Simulation summary

HSE06 run on Mg3Al2Si3O12 garnet finished: E_form = -3.0 eV per atom; vs experiment: formation enthalpy = -6285 kJ/mol (pyrope, 298.15 K)
HSE06 run on antimony pentoxide in No. 15 finished: mean atomic volume = 11 Å3/atom; vs experiment: volume = 11.37 Å³/atom (diffraction)
PBE run on manganese metasilicate clinopyroxene finished: Mn spin moment = 4.03 μB
AM05 run on bixbyite dysprosium oxide finished: lattice constant a = 10.554 Å; vs experiment: a = 10.63 Å (D5_3 (bixbyite type))
r2SCAN0 run on lanthanum oxytelluride in No. 139 finished: lattice constant a = 4.120 Å, c lattice constant = 13.133 Å; vs experiment: a = 4.119, c = 13.085 Å (powder X-ray diffraction)
HSE06 run on niobium finished: mean atomic volume = 18 Å3/atom; vs experiment: volume = 17.98 Å³/atom (diffraction)
HSE06+D3 run on perovskite neodymium scandate finished: lattice constant a = 5.744 Å, lattice parameter b = 7.932 Å, c lattice constant = 5.525 Å; vs experiment: a = 5.776, b = 8.003, c = 5.576 Å (orthorhombic perovskite, Pnma setting, powder X-ray diffraction, on the paper's own axes)
vdW-DF3-opt2 run on zirconium trichloride in No. 193 finished: net spin moment = 0.0 μB per atom
AM05 run on perovskite KMgF3 in Pm-3m (remark: without LO-TO splitting) finished: highest phonon wavenumber at q = 0 (without LO–TO splitting) = 437 cm-1; vs experiment: highest zone-centre phonon = 456.7 cm⁻¹ (single crystal, infrared reflectivity at room temperature)
HSE06+D3 run on diamond (carbon) finished: C33 = 1152 GPa, C44 = 623 GPa, C66 = 623 GPa; vs experiment: C44 = 578 GPa (diamond, single crystal, 298 K)
B3LYP run on cubic cadmium sulfide in No. 216 finished: lattice constant a = 5.974 Å; vs experiment: a = 5.818 Å
revPBE+D3 run on Ba8Sn4S15 (barium tin sulfide) in No. 29 finished: theoretical electronic band gap = 2.0 eV; vs experiment: band gap = 2.31 eV (orthorhombic)
PBEsol run on Cu2CoSnS4 in I-42m finished: Co spin moment = 1.75 μB
PBE0 run on BaAl4Se7 in Pc, on the r2SCAN+rVV10 structure finished: theoretical electronic band gap = 4.0 eV
HLE17 run on Tl2S in R3, on the r2SCAN+rVV10 structure finished: theoretical minimum direct band gap = 1.64 eV; vs experiment: band gap = 1.12 eV (anti-CdI2-type superstructure, optical absorption)
rVV10 run on BaHgS2 (barium mercury sulfide) in No. 26 finished: lattice constant a = 4.257 Å, lattice parameter b = 14.534 Å, c lattice constant = 7.403 Å; vs experiment: a = 4.217, b = 14.409, c = 7.335 Å (296 K, diffraction, on the paper's own axes)
PBE run on Lu5Ge3 (lutetium germanide) in No. 193 finished: E_form = -0.8 eV per atom; vs experiment: formation enthalpy = -744.8 kJ/mol (298.15 K)
r2SCAN+D4 run on intermetallic CeRhIn5 in No. 123 finished: E_form = -0.6 eV per atom
evGW0 run on Hg3Se2Br2 in No. 12, cell and ions relaxed in r2SCAN+rVV10 finished: theoretical electronic band gap = 2.9 eV; vs experiment: band gap = 2.22 eV (direct)
r2SCAN run on TlCl in Pm-3m finished: lattice constant a = 3.838 Å; vs experiment: a = 3.84 Å
RPBE run on layered perovskite strontium orthotitanate (remark: the highest polar mode's) finished: ω_TO(Γ) = 493 cm-1
revPBE+D3 run on α-gadolinium finished: mean atomic volume = 30 Å3/atom; vs experiment: volume = 33.10 Å³/atom (diffraction)
rVV10 run on hcp Tm in P63/mmc (remark: 4f moments left out) finished: Tm spin moment = 0.00 μB; vs experiment: ordered moment = 7 μB (hexagonal, for Tm, neutron diffraction)
r2SCAN with its own U and V run on alpha-manganese sulfide in No. 225, single point on the r2SCAN geometry finished: Mn spin moment = 4.51 μB; vs experiment: ordered moment = 5 μB (α, for Mn, 4.2 K)
r2SCAN+rVV10 run on tenorite (cupric oxide) (remark: in its own antiferromagnetic order) finished: net spin moment = 0.0 μB per atom
r2SCAN+D4 run on chalcopyrite zinc germanium arsenide finished: effective isotropic shear modulus μ = 44.6 GPa, isotropic Young's modulus = 111 GPa, isotropic transverse contraction ratio = 0.243, C11 = 113 GPa, C12 = 51.1 GPa, C13 = 52.1 GPa
optB86b-vdW run on Sr2SnS3F2 in No. 62 finished: E_form = -2.3 eV per atom
r2SCAN+rVV10 run on Rb4Ge(P2Se6)2 in No. 29 finished: theoretical electronic band gap = 1.7 eV; vs experiment: Rb4Ge(P2Se6)2 (orthorhombic): band gap = 2.0 eV
HSE06 run on CsCl-type TmCd in No. 221 finished: effective isotropic shear modulus μ = 34.0 GPa, isotropic Young's modulus = 86.5 GPa, isotropic transverse contraction ratio = 0.270, C11 = 85.9 GPa, C12 = 51.2 GPa, C13 = 51.2 GPa
BEEF-vdW, with its ensemble's spread run on intermetallic LaIr2 in No. 227 finished: E_form = -0.7 eV per atom
PBEsol run on CoPt3 in Pm-3m finished: mean atomic volume = 14 Å3/atom; vs experiment: volume = 14.06 Å³/atom (diffraction)
OFR2 run on C49 zirconium disilicide finished: bulk elastic modulus = 135 GPa